ordered In0.5Ga0.5Se0.5S0.5 (P-3m1) by HSE06 hybrid DFT → calculated direct gap Eg^dir 2.08 eV, calculated Eg^SOC 2.07 eV, ρ 4.34 g cm⁻³, formation energy ΔEcp relative to the most competing phases 41 meV/atom
Bi2SnSe4 (R-3m) by r2SCANh → calculated direct gap Eg^dir 1.09 eV, ρ 6.89 g cm⁻³, formation energy ΔEcp relative to the most competing phases 16 meV/atom
CuBe2GaS4 (I-42m) by HSE06 hybrid DFT → calculated direct gap Eg^dir 3.57 eV
vanadyl difluoride (I4cm) by HSE06 hybrid DFT → calculated direct gap Eg^dir 4.09 eV, ρ 3.22 g cm⁻³, formation energy ΔEcp relative to the most competing phases 15 meV/atom [observed: VOF2 (phase not stated): density = 3.396 g/cm³ (293 K, pycnometry)]
chalcopyrite BeGeAs2 by HSE06 hybrid DFT → calculated direct gap Eg^dir 1.71 eV, calculated Eg^SOC 1.18 eV
InSiTe3 (P-31m) by HSE06 hybrid DFT → calculated direct gap Eg^dir 1.19 eV, calculated Eg^SOC 0.65 eV
Cs2LiVO4 (Cmc21) by HSE06 hybrid DFT → calculated direct gap Eg^dir 5.71 eV
AuSiP (R3m) by HSE06 hybrid DFT → calculated direct gap Eg^dir 1.64 eV, calculated Eg^SOC 1.34 eV
SiP4Se8 (F-43m) by HSE06 hybrid DFT → calculated direct gap Eg^dir 1.56 eV
MgFeCr4O8 (F-43m) by HSE06 hybrid DFT → calculated direct gap Eg^dir 2.85 eV, ρ 4.75 g cm⁻³, formation energy ΔEcp relative to the most competing phases 1 meV/atom
MnCr2O8 (P-3) by HSE06+D3 → calculated direct gap Eg^dir 3.07 eV, ρ 3.32 g cm⁻³, formation energy ΔEcp relative to the most competing phases 193 meV/atom
K2Ca3Si3O10 (P-1) by HSE06 hybrid DFT → calculated direct gap Eg^dir 5.98 eV, ρ 2.96 g cm⁻³, formation energy ΔEcp relative to the most competing phases -1 meV/atom
aluminum iodate (P63) by HSE06 hybrid DFT → calculated direct gap Eg^dir 5.04 eV, calculated Eg^SOC 4.85 eV
anti-K2NiF4-type K4OBr2 by HSE06 hybrid DFT → calculated direct gap Eg^dir 2.20 eV, calculated Eg^SOC 2.19 eV
Mn2Ti3O8 (Pmna) by HSE06 hybrid DFT → calculated direct gap Eg^dir 3.60 eV, ρ 4.13 g cm⁻³, formation energy ΔEcp relative to the most competing phases 45 meV/atom
Sb4Se3SI4 (Pm) by HSE06 hybrid DFT → calculated direct gap Eg^dir 2.05 eV
cadmium selenide (Fm-3m) by HSE06 hybrid DFT → calculated direct gap Eg^dir 1.80 eV [observed: CdSe (α, P63mc): band gap = 1.74 eV (298 K)]
KBi5S8 (C2/m) by HSE06 hybrid DFT → calculated direct gap Eg^dir 1.73 eV, ρ 5.48 g cm⁻³, formation energy ΔEcp relative to the most competing phases 46 meV/atom
Cu2MoO5 (C2/m) by r2SCAN+U → calculated direct gap Eg^dir 1.85 eV
Na4SnO4 (P-1) by HSE06 hybrid DFT → calculated direct gap Eg^dir 3.77 eV
ordered K0.5Na0.5OH (P21/m) by HSE06 hybrid DFT → calculated direct gap Eg^dir 5.08 eV
B3 beryllium telluride by HSE06 hybrid DFT → calculated direct gap Eg^dir 4.48 eV [observed: smallest direct gap = 4.1 eV (zinc blende, 300 K, optical reflection)]
ThAl4C4 (I4/m) by r2SCAN meta-GGA → calculated direct gap Eg^dir 0.57 eV
Ga2Te2Se (Imm2) by HSE06 hybrid DFT → calculated direct gap Eg^dir 1.98 eV [observed: Ga2Te2Se (defect zincblende with ordered vacancy planes, F-43m): band gap = 1.22 eV (optical transmission and reflectance)]
SnBi4Po7 (P-3m1) by HSE06 hybrid DFT → calculated direct gap Eg^dir 0.08 eV
(CH7N4)(N2SO2F5) (P-1) by HSE06 hybrid DFT → calculated direct gap Eg^dir 5.12 eV
BeGeP2 (I-42d) by HSE06 hybrid DFT → calculated direct gap Eg^dir 1.92 eV
omeiite (OsAs2) by HSE06 hybrid DFT → calculated direct gap Eg^dir 1.63 eV, ρ 11.22 g cm⁻³, formation energy ΔEcp relative to the most competing phases -231 meV/atom [observed: density = 11.191 g/cm³ (loellingite)]
BaSn2Br6 (P-31m) by HSE06 hybrid DFT → calculated direct gap Eg^dir 3.40 eV, calculated Eg^SOC 3.31 eV
ZnCoFe4O8 (R3m) by HSE06 hybrid DFT → calculated direct gap Eg^dir 2.33 eV, ρ 5.31 g cm⁻³, formation energy ΔEcp relative to the most competing phases 7 meV/atom
Zn2ZrO4 (P4322) by HSE06 hybrid DFT → calculated direct gap Eg^dir 4.71 eV
Sr2BeN2 (I4/mmm) by HSE06 hybrid DFT → calculated direct gap Eg^dir 1.83 eV